First-principles data

- inverse perovskite InNTi₃, (001) plane strained biaxially by -2%: r2SCAN+D3(BJ)-ATM+SOC (remark: doubtful) elastic strain energy -3.680 meV per atom
- NbSe₄Zr [I4̄m2], -1.5% uniaxial deformation along [001]: PBEsol cell volume per atom 22.4 A^3/atom
- AlAuIn₂P₂Sb₂ [P1]: HSE06 calculated E_gap 1.02 eV
- CdHg₂Te₄Zn [P4̄2m]: r2SCAN (remark: doubtful) c-axis κ_lat at 300 K 0.955 W m⁻¹ K⁻¹
- Cl₆Li₂Re [R3̄]: r2SCAN+rVV10 highest spin moment of any atom 2.493 μB
- BiGa₂Sb [P4̄m2]: PET-OMAD-S (machine-learned potential) cell volume per atom 30.0 A^3/atom
- NaLiCdTiO4 [I-4], +1.5% biaxial strain in the (001) plane: r2SCAN static dielectric constant ε0 7.9
- Rh4As4SeS3 [R3]: PBEsol orientationally averaged electronic relative permittivity εr,∞ 19.40, polarization-averaged long-wavelength refractive index 4.405
- La3Y3Li3Mg2Al [Imm2], on the lattice of La3Y3Zn3Mg2Al: HSEsol calculated E_gap 0.00 eV
- Ba₂IrO₄ [I4/mmm], +3.6% shear, axes [100] and [001]: r2SCAN avg. NN distance rNN 2.214 Å, shortest center-to-vertex distance in the O coordination polyhedron 2.005 Å, longest O bond length in the first coordination shell 2.059 Å
- IrGe [Pnma]: r2SCAN lattice parameter a 5.562 Å, lattice parameter b 3.597 Å, c 6.260 Å, D_calc 14.05 g/cm^3, avg. NN distance rNN 2.480 Å; vs observed: a = 5.6, b = 3.494, c = 6.287 Å (295 K, powder X-ray diffraction, on the paper's own axes)
- Mg4PdAu3Al2 [C2]: WC D(E) averaged from about 0.4 eV below to about 0.4 eV above EF 0.327 states/eV per atom
- ordered Sn₀.₂₅Si₀.₇₅O₂ [C2/m]: PBEsol (remark: without LO-TO splitting) highest Γ-point phonon frequency 870 cm⁻¹
- W3Te4 [P63/m], -3% uniaxial strain along [1-100]: SOGGA calculated E_gap 0.00 eV
- AgPdZn₂ [Fm3̄m]: HISS calculated E_gap 0.00 eV
- GeMg₂Te₄ [I4̄2m]: r2SCAN hole eff. mass (directional harmonic avg.) 0.556 mₑ